Calculated properties

HfTiC [C2/m] by DFT-PBEsol -> formation enthalpy -0.66 eV per atom
CCo<sub>8</sub>Mn<sub>24</sub>Si<sub>32</sub> [R3, #146], spin-restricted by DFT-r2SCAN -> formation enthalpy -0.23 eV per atom
Ge<sub>3</sub>RhSm<sub>2</sub> [P6<sub>3</sub>/mmc, #194] by DFT-r2SCAN -> formation enthalpy -0.94 eV per atom
K<sub>2</sub>Mg<sub>3</sub>P<sub>4</sub>Si [Ccce, #68], spin-restricted by DFT-HSE06 -> formation enthalpy -0.66 eV per atom
Sr2Pd3 [P63/mmc] by DFT-r2SCAN -> formation enthalpy -0.47 eV per atom
GeHfNi<sub>2</sub> [Fm-3m, #225] by DFT-r2SCAN -> formation enthalpy -0.48 eV per atom
BaPd<sub>2</sub>S<sub>4</sub> [P2<sub>1</sub>/m, #11] by r2SCAN+rVV10 -> formation enthalpy -1.02 eV per atom
tetragonal NbO<sub>4</sub>Y, spin-restricted by DFT-HSE06 -> formation enthalpy -3.29 eV per atom
C<sub>2</sub>CsO<sub>6</sub>Pr [C2/c, #15] by r2SCAN+rVV10 -> formation enthalpy -2.32 eV per atom
Al2SnO4 [Ama2] by HSEsol -> formation enthalpy -2.59 eV per atom
Ag<sub>3</sub>PTe<sub>4</sub> [Pmn2<sub>1</sub>, #31] by r2SCANh -> formation enthalpy -0.04 eV per atom
Ba<sub>2</sub>NiSr<sub>6</sub> [Fm-3m, #225] by DFT-PBEsol -> formation enthalpy -0.01 eV per atom
NiAs-type ScTe [P6<sub>3</sub>/mmc, #194] by DFT-r2SCAN -> formation enthalpy -1.34 eV per atom
La<sub>2</sub>Rh<sub>4</sub>Sb<sub>3</sub>Sn [P-4m2, #115] by r2SCAN+rVV10 -> formation enthalpy -0.94 eV per atom
Cd<sub>4</sub>O<sub>9</sub>Ta<sub>2</sub> [P-3c1, #165] by DFT-r2SCAN -> formation enthalpy -2.16 eV per atom
AgAlCd<sub>2</sub>Te<sub>4</sub> [I-42m, #121] by HSE06+D3 -> formation enthalpy -0.43 eV per atom
Mg<sub>15</sub>Si [P-6m2, #187] by DFT-r2SCAN -> formation enthalpy 0.03 eV per atom
ThSnPo [I4/mmm] by DFT-r2SCAN -> formation enthalpy -0.94 eV per atom
NdTe [Fm-3m, #225] by DFT-PBEsol -> formation enthalpy -1.46 eV per atom; vs experiment: formation enthalpy -72 kcal/mol (298 K)
Ni47Ge17 [I4/mmm], no spin by DFT-r2SCAN -> formation enthalpy -0.23 eV per atom
Cu<sub>2</sub>GaLa<sub>2</sub> [Immm, #71] by DFT-r2SCAN -> formation enthalpy -0.34 eV per atom
Ag [Im-3m], no spin by DFT-r2SCAN -> formation enthalpy 0.03 eV per atom
Ga<sub>2</sub>La [P6/mmm, #191] by DFT-PBEsol -> formation enthalpy -0.72 eV per atom; vs experiment: formation enthalpy -207 kJ/mol, or -0.7151 eV/atom (298.15 K, liquid gallium solution calorimetry)
Au<sub>3</sub>BaIn<sub>3</sub> [Pmmn, #59] by DFT-r2SCAN -> formation enthalpy -0.58 eV per atom